First-principles data

crystal & symmetry & experiment & theory & result \\
\hline
orthorhombic NaAuTe & Pnma & - & r2SCAN, of the electrons alone, at long wavelengths & birefringence 0.467; refractive index 2.729 \\
orthorhombic Ta2O3F4 & Cmcm & - & HSE06, of the electrons alone, at long wavelengths & birefringence 0.122; refractive index 1.712 \\
monoclinic ZnWO4 & - & refractive index = 2.2 & HSE06, of the electrons alone, at long wavelengths & birefringence 0.142; refractive index 2.110 \\
cubic Cs2LiBiF6 & Fm-3m & - & HSE06, of the electrons alone, at long wavelengths & birefringence 0.000; refractive index 1.560 \\
trigonal KTiIO6 & P312 & - & r2SCAN, of the electrons alone & birefringence 0.422; refractive index 1.852 \\
GdFeO3-type BaZrS3 & - & - & r2SCAN, of the electrons alone, at long wavelengths & birefringence 0.022; refractive index 2.879 \\
monoclinic RbK2F7 & C2/m & - & r2SCAN, of the electrons alone & birefringence 0.655; refractive index 1.629 \\
Cs3LiAg2Te3 & Cmcm & - & r2SCAN, of the electrons alone, at long wavelengths & birefringence 0.382; refractive index 2.255 \\
orthorhombic NaMgPO4 & Pnma & - & r2SCAN, of the electrons alone, at long wavelengths & birefringence 0.004; refractive index 1.576 \\
orthorhombic Cd3I4Br2 & Pmmn & - & r2SCAN, of the electrons alone, at long wavelengths & birefringence 0.134; refractive index 2.123 \\
tetragonal WOCl4 & I4 & - & r2SCAN, of the electrons alone & birefringence 0.092; refractive index 1.986 \\
hexagonal KAs4O6I & P6/mmm & - & r2SCAN, of the electrons alone, at long wavelengths & birefringence 0.381; refractive index 2.024 \\
rhombohedral Tl3SbS3 & R3m & - & r2SCAN, of the electrons alone, at long wavelengths & birefringence 0.528; refractive index 3.222 \\
orthorhombic NaAuSe & Pmma & - & r2SCAN, of the electrons alone, at long wavelengths & birefringence 0.981 \\
hexagonal Li2SO4 & P63/m & Li2SO4 (P21/c): size of the birefringence = 0.01 (at 589 nm); Li2SO4 (monoclinic): refractive index = 1.465 (at 589 nm, anisotropic crystal) & r2SCAN, of the electrons alone, at long wavelengths & birefringence 0.004; refractive index 1.462 \\
rhombohedral KAsF6 & R-3 & - & r2SCAN, of the electrons alone, at long wavelengths & birefringence 0.012; refractive index 1.419 \\
orthorhombic CsCu2I3 & Cmcm & - & r2SCAN, of the electrons alone & birefringence 0.077; refractive index 2.049 \\
SbTeBr & Pnma & - & r2SCAN, of the electrons alone, at long wavelengths & birefringence 0.844; refractive index 3.070 \\
monoclinic KNaSe2S & P21 & - & r2SCAN, of the electrons alone, at long wavelengths & birefringence 0.883; refractive index 2.399 \\
cristobalite-type BPO4 & - & size of the birefringence = 0.0056 (at 589 nm), refractive index = 1.597 (high-cristobalite type, at 589 nm, mean index) & r2SCAN, of the electrons alone, at long wavelengths & birefringence 0.008; refractive index 1.600 \\
antiperovskite Mg3BiN & - & - & r2SCAN, of the electrons alone, at long wavelengths & birefringence 0.000; refractive index 3.441 \\
orthorhombic LuTeI & Pmmn & - & r2SCAN, of the electrons alone, at long wavelengths & birefringence 0.433; refractive index 2.449 \\
Na2B2O3(OH)2 & P2/c & - & HSE06, of the electrons alone, at long wavelengths & birefringence 0.164; refractive index 1.504 \\
orthorhombic SrB2O4 & Pbcn & refractive index = 1.65 (powder, at 589 nm, middle principal value, grain immersion) & r2SCAN, of the electrons alone, at long wavelengths & birefringence 0.135; refractive index 1.634 \\
rhombohedral K3AuPo2 & R-3c & - & r2SCAN, of the electrons alone, at long wavelengths & birefringence 0.746; refractive index 2.158 \\
orthorhombic Li3TlHgTe3 & Pmm2 & - & r2SCAN, of the electrons alone & birefringence 0.133; refractive index 2.856 \\
orthorhombic TiNF & Pbcm & - & r2SCAN, of the electrons alone, at long wavelengths & birefringence 1.215; refractive index 2.872 \\
tetragonal NaCuO & I4/mmm & - & r2SCAN, of the electrons alone, at long wavelengths & birefringence 0.218; refractive index 2.097 \\
orthorhombic Li2Si5O11 & Aem2 & - & r2SCAN, of the electrons alone, at long wavelengths & birefringence 0.011; refractive index 1.535 \\
orthorhombic WOI3 & Immm & - & r2SCAN, of the electrons alone, at long wavelengths & birefringence 1.003; refractive index 3.184 \\
rhombohedral KNbO3 & R-3 & KNbO3 (Amm2): size of the birefringence = 0.1478 (single crystal), refractive index = 2.3 & HSE06, of the electrons alone, at long wavelengths & birefringence 0.286; refractive index 1.838 \\
Rb2PbF6 & P-3m1 & - & r2SCAN, of the electrons alone, at long wavelengths & birefringence 0.026; refractive index 1.515 \\